Calculated properties

| formula | symmetry | case | theory | remark | result | measured |
|---|---|---|---|---|---|---|
| Cd3HgS3Se | Cm | Al substituting for Hg, 1 in 4 | HSE06 | - | calculated widest DOS gap near the Fermi level EF 1.200 eV; calculated E_gap (HOMO-LUMO) 0.000 eV | - |
| Na3InSb2 | P21/c | - | r2SCAN+rVV10 | - | ΔEf -0.5 eV atom⁻¹ | - |
| Al4Cu3Ru | No. 123 | Ga-for-Al substitution (Ga_Al), site fraction 1/16 | HSE06 | - | ΔE_sub 0.5 eV | - |
| InZnLaCa | No. 216 | Cd-for-In substitution (Cd_In), site fraction 1/8 | r2SCAN+SOC | doubtful: it includes the strain energy of another functional's geometry | ΔE_sub 0.5 eV | - |
| Zn3CdS3Se | No. 8 | - | N12-SX | - | calculated direct band gap 2.764 eV | - |
| ScZrRu2 | Fm-3m | neutral Sc vacancy, 32-atom cell, from the pure elements | PET-MAD-S 1.6 (machine-learned potential) | - | formation enthalpy 4.8 eV | - |
| USbSe (100) | No. 129 | 4.1-Å-thick slab | PBEsol+SOC | - | electron work function 4.3 eV | - |
| GaNi2La2 (100) | No. 15 | 13.6-Å-thick slab | r2SCAN+rVV10 | - | specific surface energy 1.1 J/m^2 | - |
| Pt6Zn8Al | R-3 | - | r²SCAN | - | unit-cell edge length a 7.321 Å; c-axis lattice parameter 15.53 Å | - |
| Pd8NbTi2 | No. 12 | - | MACE-MPA-0 (machine-learned potential) | - | lowest zone-center optical phonon frequency (negative if imaginary) 81.11 cm-1 | - |
| SnGeBi2Se5 | No. 8 | - | SCAN+rVV10 | doubtful: it includes the strain energy of another functional's geometry | ΔEf -0.2 eV atom⁻¹ | - |
| A15 Ta3Au | Pm-3n | Ti substituting for Au, 1 in 8 | optB88-vdW | doubtful: it includes the strain energy of another functional's geometry | ΔE_sub -0.5 eV | - |
| Sn3TiS7Se | No. 160 | - | HSE06 | - | calculated widest DOS gap near the Fermi level EF 1.217 eV; calculated E_gap (HOMO-LUMO) 1.217 eV | - |
| Nb2YBa3O9 | No. 164 | neutral missing Ba atom (v_Ba) (site 2 of 2), 30-site supercell | r²SCAN | - | mean radial displacement of the defect's first coordination shell (positive outward) 0.051 Å; largest displacement magnitude among host-lattice atoms 0.112 Å | - |
| V3Ba2O9 | No. 4 | - | r2SCAN+rVV10 | doubtful: it includes the strain energy of another functional's geometry | ΔEf -3.0 eV atom⁻¹ | - |
| rhombohedral GaLaO3 | No. 167 | - | HISS | - | calculated band-gap energy 6.5 eV | GaLaO3 (Pnma): band gap 4.4 eV |